Computed values

| Compound | Space group | Case | Method | Remark | Result | experimental value |
|---|---|---|---|---|---|---|
| Ti3CN2 | C2/m, #12 | N_{C}[0], 30-atom cell, μ_i = μ_i(pure element) | PET-MAD-S 1.6 (machine-learned potential) | - | formation enthalpy -1.7 eV | - |
| α-Si3N4 | P31c, #159 | S_{N} (site 3 of 4), site fraction 1/16 | HSE06@PBE | - | calculated widest gap in the density of states around E_F 2.815 eV; calculated occupied-unoccupied gap 1.451 eV; net spin magnetisation per cell 1 Bohr magnetons; maximum local spin moment 0.187 Bohr magnetons | undoped Si3N4 (P31c): optical gap 5.6 eV (powder, diffuse reflectance edge) |
| CoCuAl2 | P4/mmm | neutral Cu-on-Al antisite, 32-atom cell, from the pure elements | DFT-r2SCAN | doubtful: it includes the strain energy of another functional's geometry | formation enthalpy 1.2 eV | - |
| Cd2Zn2TeSe3 | R3m, #160 | - | PET-OMAD-S (machine-learned potential) | - | average volume per atom 27 Å^3/atom | - |
| MgSeO4 | Cmcm, #63 | - | DFT-PBE | - | average volume per atom 13 Å^3/atom | - |
| GdScO3 | Pnma, #62 | - | DFT-PBE | - | lattice parameter a 5.774 Å; cell parameter along the b axis 8.015 Å; lattice parameter c 5.510 Å; mass per unit volume 6.517 g/cm3; mean NN distance 2.139 Å; average distance from Sc to its 6 nearest neighbors 2.118 Å | a = 5.745, b = 7.929, c = 5.481 Å (diffraction, on the paper's own axes), density 6.638 g/cm³ (perovskite, from unit-cell volume) |
| AlN | Fm-3m | - | DFT (LDA) | - | calculated band gap 4.2 eV | AlN (wurtzite, P63mc): band gap 6.2 eV (300 K, direct) |
| Au3CdPb | P3m1, #156 | - | DFT (LDA) | - | calculated band gap 0.0 eV | - |
| NiSi | Pmmn, #59 | Si_{Ni}[0], simulation box of 32 atoms | optB88-vdW | - | average DOS within approximately ±0.4 eV of the Fermi level 0.362 states/eV per atom | - |
| ZrPtS2Se2 | Pm, #6 | isolated sheet, 2-layer stack | r2SCAN+D3(BJ) | - | mean NN distance 2.478 Å; vertical height h between the lowest and highest atoms 9.026 Å; average spacing between adjacent layers 5.898 Å | - |
| PtZnAl4 | - | (100) film, about 9 Å thick, with Tl for the outermost Al | DFT (LDA) | - | calculated band gap 0.0 eV | - |
| WMo3S4Se4 | P3m1, #156 | P_{Se} (site 4 of 4), doped with 25% phosphorus | DFT-PBEsol | doubtful | net spin magnetisation per cell 0.002 Bohr magnetons; maximum local spin moment 0.001 Bohr magnetons | - |